Formula & Symmetry & Case & Functional & Remark & Maximum zone-center phonon frequency (no LO-TO splitting) [1/cm] & experiment \\
\hline
AuMgY2 & P4/mmm, #123 & - & HISS & without LO-TO splitting & 233 & - \\
Ge4SnSe3Te2 & R3m & - & r2SCAN meta-GGA & without LO-TO splitting & 195 & - \\
B19 TiPd & Pmma & -1.2% biaxial strain in the (100) plane & BEEF-vdW & without LO-TO splitting & 234 & - \\
Ti2NbN3 & I4/mmm & - & r2SCAN meta-GGA & without LO-TO splitting & 606 & - \\
CdGeO3 ilmenite & R-3, #148 & - & r2SCAN meta-GGA & without LO-TO splitting & 704 & - \\
rutile-type O2Zr & - & under 8 GPa pressure & PET-OMat-S (machine-learned potential) & without LO-TO splitting & 791 & O2Zr (monoclinic, P21/c) at ambient pressure: highest zone-centre phonon 753 cm⁻¹ (powder, Raman spectroscopy) \\
CaLa2Zn & P4/mmm & -0.8% biaxial strain in the (100) plane & GGA-PBEsol & without LO-TO splitting & 144 & - \\
TiFe2Co2Au & Imm2 & +2% biaxial strain in the (001) plane, other dimensions held & CHGNet 0.3.0 (machine-learned potential) & without LO-TO splitting & 226 & - \\
GeSi3 & I-42d & +3% uniaxial strain along [100], other dimensions held & Tersoff (force field) & without LO-TO splitting & 505 & Si0.75Ge0.25 (diamond-type random alloy, Fd-3m): highest zone-centre phonon 502 cm⁻¹ (film, 300 K, Raman scattering) \\
InN & - & ε = -2.4% along [11-20], all other strain components zero & GGA-PBEsol & without LO-TO splitting & 582 & InN (F-43m): highest zone-centre phonon 457 cm⁻¹ (film, Raman scattering) \\
AgAl3Y4 & Pmmm, #47 & - & PET-OMAD-S (machine-learned potential) & without LO-TO splitting & 264 & - \\
tetragonal AgInS2 & - & +1% uniaxial deformation along [100] & HISS & without LO-TO splitting & 348 & - \\